DFT results

We ran r²SCAN on WFeGe (space group F-43m) and found that its band gap pressure coefficient is -1.4 meV/GPa, its computed ∂E_g/∂(ln V) is 0.33 eV, its computed hydrostatic deformation potential of the lowest direct gap (dE/d ln V) is -1.56 eV and its bulk modulus is 235 GPa.
We ran r2SCAN+U on CoGaO3 (space group R-3) and found that its band gap pressure coefficient is 10.9 meV/GPa, its computed ∂E_g/∂(ln V) is -2.72 eV, its computed hydrostatic deformation potential of the lowest direct gap (dE/d ln V) is -2.88 eV and its bulk modulus is 249 GPa.
When Ra2B2O5 (space group P-1) is calculated with r²SCAN, the band gap pressure coefficient is 138 meV/GPa, the computed ∂E_g/∂(ln V) is -5.45 eV, the computed hydrostatic deformation potential of the lowest direct gap (dE/d ln V) is -5.29 eV and the bulk modulus is 39.5 GPa.
When MgIn2CrF6 (space group I4/mmm) is calculated with r2SCAN+U, the band gap pressure coefficient is -29.4 meV/GPa, the computed ∂E_g/∂(ln V) is 2.19 eV, the computed hydrostatic deformation potential of the lowest direct gap (dE/d ln V) is 2.19 eV, the relative change in magnetic moment per unit volumetric strain, (dM/M)/(dV/V) is 0.01 and the bulk modulus is 74.6 GPa.
When Tl3CrS3 (space group P21/m) is calculated with r2SCAN+rVV10, the band gap pressure coefficient is -144 meV/GPa, the computed ∂E_g/∂(ln V) is 4.85 eV, the computed hydrostatic deformation potential of the lowest direct gap (dE/d ln V) is 1.26 eV, the relative change in magnetic moment per unit volumetric strain, (dM/M)/(dV/V) is 0.19 and the bulk modulus is 33.6 GPa.
When C14H16N6NiO4S2 (space group P-1) is calculated with r2SCAN+rVV10, the band gap pressure coefficient is -91.4 meV/GPa, the computed ∂E_g/∂(ln V) is 1.33 eV, the computed hydrostatic deformation potential of the lowest direct gap (dE/d ln V) is 1.52 eV, the relative change in magnetic moment per unit volumetric strain, (dM/M)/(dV/V) is 0.01 and the bulk modulus is 14.5 GPa.
We ran r2SCAN+rVV10 on MoSe2 (space group P-6m2) and found that its band gap pressure coefficient is -111 meV/GPa, its computed ∂E_g/∂(ln V) is 3.15 eV, its computed hydrostatic deformation potential of the lowest direct gap (dE/d ln V) is -0.85 eV and its bulk modulus is 28.4 GPa. In the lab, MoSe2 (P63/mmc) shows a bulk modulus of 45.7 GPa.
When MgGa2O4 (space group R3m) is calculated with r²SCAN, the band gap pressure coefficient is 42.1 meV/GPa, the computed ∂E_g/∂(ln V) is -7.88 eV, the computed hydrostatic deformation potential of the lowest direct gap (dE/d ln V) is -7.88 eV and the bulk modulus is 187 GPa. When MgGa2O4 (spinel, Fd-3m) is measured, the bulk modulus is 192 GPa (single crystal, 298 K, calculated from measured stiffnesses).
When KYCdCl6 (space group P-31c) is calculated with r2SCAN+rVV10, the band gap pressure coefficient is 57.5 meV/GPa, the computed ∂E_g/∂(ln V) is -0.96 eV, the computed hydrostatic deformation potential of the lowest direct gap (dE/d ln V) is -0.96 eV and the bulk modulus is 16.6 GPa.
We ran r²SCAN on LuY3O6 (space group C2) and found that its band gap pressure coefficient is 20.7 meV/GPa, its computed ∂E_g/∂(ln V) is -3.16 eV, its computed hydrostatic deformation potential of the lowest direct gap (dE/d ln V) is -3.16 eV and its bulk modulus is 153 GPa.
We ran r²SCAN on Li4Ca2MgSi2N6 (space group C2/m) and found that its band gap pressure coefficient is 5.1 meV/GPa, its computed ∂E_g/∂(ln V) is -0.53 eV, its computed hydrostatic deformation potential of the lowest direct gap (dE/d ln V) is -0.79 eV and its bulk modulus is 104 GPa.
When CsBiSiS4 (space group P2_1/c) is calculated with r2SCAN+rVV10, the band gap pressure coefficient is -107 meV/GPa, the computed ∂E_g/∂(ln V) is 2.17 eV, the computed hydrostatic deformation potential of the lowest direct gap (dE/d ln V) is 2.45 eV and the bulk modulus is 20.3 GPa.
When B4 MgO is calculated with r²SCAN, the band gap pressure coefficient is 29.7 meV/GPa, the computed ∂E_g/∂(ln V) is -3.40 eV, the computed hydrostatic deformation potential of the lowest direct gap (dE/d ln V) is -3.40 eV and the bulk modulus is 115 GPa. When MgO (phase not stated) is measured, the bulk modulus is 156 GPa (isothermal, Murnaghan fit to 94.1 GPa, diamond anvil compression).
When C12H12CoS (space group C2) is calculated with r2SCAN+rVV10, the band gap pressure coefficient is -19.2 meV/GPa, the computed ∂E_g/∂(ln V) is 0.23 eV, the computed hydrostatic deformation potential of the lowest direct gap (dE/d ln V) is 0.06 eV and the bulk modulus is 12.1 GPa.
We ran r2SCAN+rVV10 on C13H17NO3 (space group P-1) and found that its band gap pressure coefficient is -102 meV/GPa, its computed ∂E_g/∂(ln V) is 1.22 eV, its computed hydrostatic deformation potential of the lowest direct gap (dE/d ln V) is 0.94 eV and its bulk modulus is 12.0 GPa.
When Ca2Fe22O33 (space group P1) is calculated with r2SCAN+U, the band gap pressure coefficient is -11.4 meV/GPa, the computed ∂E_g/∂(ln V) is 1.93 eV, the computed hydrostatic deformation potential of the lowest direct gap (dE/d ln V) is 1.67 eV, the relative change in magnetic moment per unit volumetric strain, (dM/M)/(dV/V) is 0.11 and the bulk modulus is 169 GPa.
We ran r²SCAN on Zr4O5N2 (space group P1) and found that its band gap pressure coefficient is -2.6 meV/GPa, its computed ∂E_g/∂(ln V) is 0.58 eV, its computed hydrostatic deformation potential of the lowest direct gap (dE/d ln V) is -0.02 eV and its bulk modulus is 224 GPa.
When La5InTe8 (space group I-4) is calculated with r2SCAN+rVV10, the band gap pressure coefficient is -65.9 meV/GPa, the computed ∂E_g/∂(ln V) is 3.30 eV, the computed hydrostatic deformation potential of the lowest direct gap (dE/d ln V) is 2.30 eV and the bulk modulus is 50.1 GPa.
We ran r2SCAN+U on Bi2MnFeO6 (space group P1) and found that its band gap pressure coefficient is -41.1 meV/GPa, its computed ∂E_g/∂(ln V) is 3.75 eV, its computed hydrostatic deformation potential of the lowest direct gap (dE/d ln V) is 2.11 eV, its relative change in magnetic moment per unit volumetric strain, (dM/M)/(dV/V) is 0.18 and its bulk modulus is 91.3 GPa.
We ran r²SCAN on Sr(PF6)F (space group P-1) and found that its band gap pressure coefficient is 62.1 meV/GPa, its computed ∂E_g/∂(ln V) is -1.93 eV, its computed hydrostatic deformation potential of the lowest direct gap (dE/d ln V) is -1.96 eV and its bulk modulus is 31.1 GPa.
We ran r²SCAN on CaLaO(BO3) (space group Pnma) and found that its band gap pressure coefficient is 29.2 meV/GPa, its computed ∂E_g/∂(ln V) is -2.94 eV, its computed hydrostatic deformation potential of the lowest direct gap (dE/d ln V) is -2.94 eV and its bulk modulus is 101 GPa.
When Ba6Zn6ZrS14 (space group I4/mcm) is calculated with r2SCAN+rVV10, the band gap pressure coefficient is -29.2 meV/GPa, the computed ∂E_g/∂(ln V) is 1.56 eV, the computed hydrostatic deformation potential of the lowest direct gap (dE/d ln V) is 1.55 eV and the bulk modulus is 53.4 GPa.
We ran r2SCAN+rVV10 on C9H6N12S4Zn4 (space group R3m) and found that its band gap pressure coefficient is -2.5 meV/GPa, its computed ∂E_g/∂(ln V) is 0.07 eV, its computed hydrostatic deformation potential of the lowest direct gap (dE/d ln V) is 0.07 eV and its bulk modulus is 27.2 GPa.
When tetragonal SmVO4 (space group I4_1/amd) is calculated with r²SCAN (remark: 4f levels left out), the band gap pressure coefficient is 8.2 meV/GPa, the computed ∂E_g/∂(ln V) is -1.07 eV, the computed hydrostatic deformation potential of the lowest direct gap (dE/d ln V) is -1.07 eV and the bulk modulus is 132 GPa. As measured, SmVO4 (I41/amd) has a bulk modulus of 129 GPa (powder, high-pressure X-ray diffraction in methanol-ethanol-water).
We ran r²SCAN on SrGeO3 (space group P21/c) and found that its band gap pressure coefficient is 8.9 meV/GPa, its computed ∂E_g/∂(ln V) is -0.39 eV, its computed hydrostatic deformation potential of the lowest direct gap (dE/d ln V) is -0.77 eV and its bulk modulus is 44.1 GPa. Experimentally, SrGeO3 (Pm-3m) has a bulk modulus of 194 GPa (powder X-ray diffraction in a diamond anvil cell).
We ran r2SCAN+U on CsTiF4 (space group P4/nmm) and found that its band gap pressure coefficient is -5.2 meV/GPa, its computed ∂E_g/∂(ln V) is 0.23 eV, its computed hydrostatic deformation potential of the lowest direct gap (dE/d ln V) is 0.23 eV, its relative change in magnetic moment per unit volumetric strain, (dM/M)/(dV/V) is 0.06 and its bulk modulus is 43.5 GPa.
We ran r2SCAN+rVV10 on Mg2Cd3TeS4 (space group I-4m2) and found that its band gap pressure coefficient is 56.4 meV/GPa, its computed ∂E_g/∂(ln V) is -3.17 eV, its computed hydrostatic deformation potential of the lowest direct gap (dE/d ln V) is -2.94 eV and its bulk modulus is 56.3 GPa.
We ran r2SCAN+rVV10 on C4H6N7NaO2 (space group P2_1/c) and found that its band gap pressure coefficient is -85.4 meV/GPa, its computed ∂E_g/∂(ln V) is 1.79 eV, its computed hydrostatic deformation potential of the lowest direct gap (dE/d ln V) is 1.65 eV and its bulk modulus is 21.0 GPa.
When TbBi2O4Cl (space group P4/mmm) is calculated with r²SCAN (remark: 4f levels left out), the band gap pressure coefficient is -20.5 meV/GPa, the computed ∂E_g/∂(ln V) is 1.43 eV, the computed hydrostatic deformation potential of the lowest direct gap (dE/d ln V) is 2.29 eV and the bulk modulus is 69.6 GPa.
When Cs2PtF6 (space group P-3m1) is calculated with r²SCAN, the band gap pressure coefficient is 4.8 meV/GPa, the computed ∂E_g/∂(ln V) is -0.12 eV, the computed hydrostatic deformation potential of the lowest direct gap (dE/d ln V) is -0.19 eV and the bulk modulus is 24.1 GPa.
When Ac2AsH2I (space group P-3m1) is calculated with r²SCAN, the band gap pressure coefficient is 27.3 meV/GPa, the computed ∂E_g/∂(ln V) is -1.33 eV, the computed hydrostatic deformation potential of the lowest direct gap (dE/d ln V) is 1.74 eV and the bulk modulus is 48.6 GPa.
When CaFe2(SeO3)4 (space group P1) is calculated with r2SCAN+U, the band gap pressure coefficient is 10.8 meV/GPa, the computed ∂E_g/∂(ln V) is -0.61 eV, the computed hydrostatic deformation potential of the lowest direct gap (dE/d ln V) is -0.56 eV, the relative change in magnetic moment per unit volumetric strain, (dM/M)/(dV/V) is 0.00 and the bulk modulus is 56.3 GPa.